DFT results

Q: What does PET-MAD-S 1.6 (machine-learned potential) give for Bi₂CdSn (space group Fm-3m)?
A: The E_f is 0.23 eV per atom.

Task: estimate the r2SCAN meta-GGA result for ScTe₂ (space group Immm).
Answer: E_f -1.13 eV per atom

Q: What does HSE06 hybrid DFT give for Au₂Gd₂In (space group P4/mbm)?
A: The E_f is -0.81 eV per atom.

Q: What does vdW-DF-C09 give for LaAg4Al3 (space group R-3m) (remark: doubtful: it includes the strain energy of another functional's geometry)?
A: The E_f is -0.20 eV per atom.

Q: What does DFT (PBEsol) give for Ac₂H₄S (space group R-3m)?
A: The E_f is -1.06 eV per atom.

Task: estimate the DFT (PBEsol) result for La₅OsSe₄ (space group I4/m).
Answer: E_f -1.57 eV per atom

Task: estimate the r2SCAN meta-GGA result for rutile (O₂Ti).
Answer: E_f -3.36 eV per atom
Measurements on it find a formation enthalpy of -943.9 kJ/mol (298 K, CODATA review of thermochemical data).

Q: What does SCAN+rVV10 give for MoS₄Se₄V₃ (space group P3m1) (remark: doubtful: it includes the strain energy of another functional's geometry)?
A: The E_f is -0.83 eV per atom.

Q: What does SOGGA give for CuMn₄V₅ (space group P4/mmm) (remark: doubtful: it includes the strain energy of another functional's geometry)?
A: The E_f is -0.20 eV per atom.

Q: What does r2SCAN meta-GGA give for FeO₃Ru (space group R3c) (remark: doubtful: it includes the strain energy of another functional's geometry)?
A: The E_f is -1.18 eV per atom.

Task: estimate the r2SCAN meta-GGA result for SrNbPS2 (space group P4/mmm).
Answer: E_f -1.19 eV per atom

Task: estimate the DFT (PBEsol) result for RuSZr₆ (space group P-1).
Answer: E_f -0.49 eV per atom